{"formula": "(100)-oriented CaO2 surface", "sg": "Pna2_1, no. 33", "case": "thickness t = 3.5 Å", "xc": "PBEsol+D3(BJ)", "calculated smallest direct gap [eV]": 3.308}
{"formula": "SnBr2", "sg": "P-3m1, no. 164", "case": "two-dimensional crystal, 4 layers thick", "xc": "HSE06", "calculated smallest direct gap [eV]": 2.866, "experiment": "bulk SnBr2 (Pnma): band gap = 3.4 eV (powder, 300 K, diffuse reflectance)"}
{"formula": "(100)-oriented inverse perovskite Ba3GeO surface", "sg": "Pnma, no. 62", "case": "thickness t = 3.8 Å", "xc": "HSE06", "calculated smallest direct gap [eV]": 0.190, "experiment": "Ba3GeO (Pnma): optical gap = 0.58 eV (at an unstated temperature, by diffuse reflectance, on a polycrystal)"}
{"formula": "Ga2Te5", "sg": "Cmc2_1, no. 36", "case": "two-dimensional crystal, 1-layer", "xc": "HLE16", "calculated smallest direct gap [eV]": 1.295, "experiment": "Ga2Te5 (I4/m): smallest direct gap = 1.36 eV (film, optical absorption corrected for scattering)"}
{"formula": "AlNbCN", "sg": "P3m1", "case": "(11-20) surface, 6.4 Å film", "xc": "r²SCAN", "calculated smallest direct gap [eV]": 0.476}
{"formula": "(110)-oriented half-Heusler NiZrGe surface", "case": "thickness t = 8.2 Å", "xc": "vdW-DF", "remark": "doubtful: the gap is so narrow that the bands may be crossed or inverted", "calculated smallest direct gap [eV]": 0.187}
{"formula": "BiMgSrI", "sg": "R-3m, no. 166", "xc": "HISS", "calculated smallest direct gap [eV]": 2.282}
{"formula": "SiP", "sg": "R-3m, no. 166", "case": "two-dimensional crystal, 1-layer", "xc": "vdW-DF2", "calculated smallest direct gap [eV]": 2.554, "experiment": "bulk SiP (Cmc21): band gap = 1.71 eV"}
{"formula": "(100)-oriented AuKO2 surface", "sg": "Cmcm, no. 63", "case": "thickness t = 6.5 Å", "xc": "WC", "calculated smallest direct gap [eV]": 0.861}
{"formula": "(100)-oriented MgLiBN2 surface", "sg": "I-4m2, no. 119", "case": "thickness t = 15.1 Å", "xc": "HSE06", "calculated smallest direct gap [eV]": 3.673}
{"formula": "(11-20)-oriented Ca2SrN2 surface", "sg": "P-3m1, no. 164", "case": "thickness t = 11.8 Å", "xc": "HSE06", "calculated smallest direct gap [eV]": 1.383}
{"formula": "(100)-oriented PbCs2Br4 surface", "sg": "C2/m, no. 12", "case": "thickness t = 18.7 Å", "xc": "HSE06", "calculated smallest direct gap [eV]": 3.887}
{"formula": "(110)-oriented Ba4P2O surface", "sg": "Cmce, no. 64", "case": "thickness t = 16.2 Å", "xc": "PBEsol", "calculated smallest direct gap [eV]": 1.095}
{"formula": "(110)-oriented CdMgSSe surface", "sg": "P4/mmm, no. 123", "case": "thickness t = 8.2 Å", "xc": "HISS", "calculated smallest direct gap [eV]": 2.150}
{"formula": "RbAgC2", "sg": "P4/mmm", "case": "(110) surface, 18.9 Å film", "xc": "HISS", "calculated smallest direct gap [eV]": 3.920}
{"formula": "(11-20)-oriented Ba2H3I surface", "sg": "P-3m1, no. 164", "case": "thickness t = 4.4 Å", "xc": "HSE06", "calculated smallest direct gap [eV]": 3.993}
{"formula": "HgTeSe2", "sg": "C2/m, no. 12", "xc": "TPSS", "calculated smallest direct gap [eV]": 0.641}
{"formula": "(010)-oriented ordered Mg0.2Zn0.8O surface", "sg": "Immm, no. 71", "case": "thickness t = 6.4 Å", "xc": "HISS", "calculated smallest direct gap [eV]": 3.650, "experiment": "Mg0.2Zn0.8O (alloy, Fm-3m): smallest direct gap = 4.73 eV (film, abstract says band gap)"}
{"formula": "TlHCl2", "sg": "P2_1/m, no. 11", "case": "two-dimensional crystal, 2 layers thick", "xc": "HISS+SOC", "calculated smallest direct gap [eV]": 4.306}
{"formula": "PtSiS", "sg": "Pca21", "case": "(100) surface, 8.6 Å film", "xc": "HSE06", "remark": "doubtful", "calculated smallest direct gap [eV]": 0.667}
{"formula": "ZnCd2SeTe2", "sg": "Cmc2_1, no. 36", "xc": "sX-LDA", "calculated smallest direct gap [eV]": 1.398}
{"formula": "(100)-oriented perovskite YLaO3 surface", "case": "thickness t = 12.1 Å", "xc": "r²SCAN", "calculated smallest direct gap [eV]": 3.699}
{"formula": "RbCaSb", "sg": "P4/nmm", "case": "(100) surface, 13.3 Å film", "xc": "LDA", "calculated smallest direct gap [eV]": 1.000}
{"formula": "InScTe3", "sg": "Cmc2_1, no. 36", "case": "two-dimensional crystal, 2 layers thick", "xc": "HLE17", "calculated smallest direct gap [eV]": 0.976}
{"formula": "(001)-oriented AuCsSe3 surface", "sg": "C2/c, no. 15", "case": "thickness t = 10.6 Å", "xc": "HSE06", "calculated smallest direct gap [eV]": 2.529}
{"formula": "MoSeTe", "sg": "P6_3mc, no. 186", "xc": "r²SCAN+D3(BJ)", "calculated smallest direct gap [eV]": 1.315}
{"formula": "FeAl3", "sg": "P42/mnm", "case": "(001) surface, 15.7 Å film", "xc": "MS2", "calculated smallest direct gap [eV]": 0.349}
{"formula": "(010)-oriented HgCd3SeTe3 surface", "sg": "Cm, no. 8", "case": "thickness t = 11.3 Å", "xc": "HSE06", "calculated smallest direct gap [eV]": 1.652}
{"formula": "(001)-oriented K2SbBr5 surface", "sg": "C2, no. 5", "case": "thickness t = 15.7 Å", "xc": "HISS", "calculated smallest direct gap [eV]": 2.436}
{"formula": "GaAsO4", "sg": "C222_1, no. 20", "xc": "HSE12s", "calculated smallest direct gap [eV]": 5.877}
{"formula": "Pb4S3Se", "sg": "P21/m", "case": "(010) surface, 4.2 Å film", "xc": "HSE06", "calculated smallest direct gap [eV]": 2.513}
{"formula": "(100)-oriented MgBaO2 surface", "sg": "P4/nmm, no. 129", "case": "thickness t = 7.8 Å", "xc": "HSE06", "calculated smallest direct gap [eV]": 3.884}